DFT results

| Crystal | Space group | System | experiment | Method | Calculated direct band gap [eV] |
|---|---|---|---|---|---|
| cubic SrTiO3 | - | uniaxial strain ∥ [110]: -1% | unstrained SrTiO3 (cubic perovskite, Pm-3m): smallest direct gap = 3.77 eV (single crystal, 300 K, spectroscopic ellipsometry) | rSCAN | 2.532 |
| niobium oxide Nb2O5 | Cmmm, #65 | uniaxial strain ∥ [100]: -1.2% | unstrained Nb2O5 (orthorhombic T-phase, Pbam): band gap = 3.42 eV (powder, UV-vis spectroscopy) | r2SCAN meta-GGA | 2.671 |
| Sn2S3O12 | R-3, #148 | -2% equibiaxial strain in (0001) | - | HSE06@PBE | 4.331 |
| CaZnSi2O6 clinopyroxene | - | - | - | PBE0@PBE | 7.263 |
| yttrium aluminum nitride Y3AlN4 | R-3m, #166 | - | - | r2SCAN+rVV10 | 1.567 |
| cadmium zinc oxide CdZn5O6 | Cm, #8 | -4.5% biaxial strain parallel to (010), zero out-of-plane strain | - | HSE06@PBE | 2.206 |
| indium gallium aluminum oxide In2GaAlO6 | P-6m2, #187 | - | - | GW (G0W0@PBEsol) | 4.105 |
| Zn2PI | P3m1, #156 | - | - | PBEsol+D3(BJ) | 0.802 |
| SrGaGeH | P3m1, #156 | -2% equibiaxial strain in (10-10) | - | PBE+rVV10L | 0.323 |
| indium gallium aluminum nitride InGaAlN3 | P63mc, #186 | - | - | DFT-LDA | 0.973 |
| lead oxide PbO | Pmn21, #31 | constrained to the SnO lattice | unstrained PbO (P4/nmm): smallest direct gap = 2.84 eV (300 K, optical absorption) | r2SCAN meta-GGA | 2.003 |
| high quartz (SiO2) | - | - | SiO2 (P42/mnm): optical gap = 8.75 eV (single crystal, 290 K, optical absorption threshold) | MS2 | 6.255 |
| SnSi7C8 | Cm, #8 | [001], [010] shear strain component = +3% | - | HSE06@PBE | 2.604 |
| sodium lithium carbide NaLiC2 | C2/c, #15 | +1.5% equibiaxial strain in (001) | - | PBE0@PBE | 5.541 |
| NaLiS2 | P3m1 | +0.75% biaxial strain in the (0001) plane | - | PBE+D3(BJ) | 1.280 |
| KBiO2 | R-3m | - | - | DFT (PBE) | 1.731 |
| zabuyelite (Li2CO3) | C2/c, #15 | +2.4% biaxial strain parallel to (001), zero out-of-plane strain | unstrained Li2CO3 (C2/c): optical gap = 7.5 eV (roughly, between 7.1 and 7.6 eV by the onset's assumed shape, at 295 K, by reflection electron energy loss spectroscopy) | HSE06@PBE | 7.251 |
| BaCaLuAsO6 | P42/mmc, #131 | +1% equibiaxial strain in (001) | - | DFT (PBE) | 2.932 |
| silver zinc gallium sulfide AgZn2GaS4 | Pmn21, #31 | - | - | HSE06@PBE | 2.824 |
| Mg4STe3 | P-4m2 | - | - | PBEsol+D3(BJ) | 1.980 |
| Ba2BiTaO6 | Amm2 | - | Ba2BiTaO6 (R-3): band gap = 3.2 eV (film, 40 nm, optical absorption) | AM05 | 0.771 |
| SnSiO4 | Cmmm | +1% uniaxial strain along [100], other dimensions held | - | DFT (PBE) | 1.652 |
| scheelite-type HfGeO4 | - | - | - | HSE06@PBE | 5.987 |
| magnesium zinc oxide MgZnO2 | P3m1, #156 | +1% equibiaxial strain in (0001) | MgZnO2 (alloy, P63mc): band gap = 4.5 eV (film) | DFT (PBEsol) | 1.791 |